Crystal; Method; ΔE_f [eV atom⁻¹]; measured
CsCl-type CuPd; PBEsol; -0.1; formation enthalpy = -25.3 kJ/mol, or -0.131 eV/atom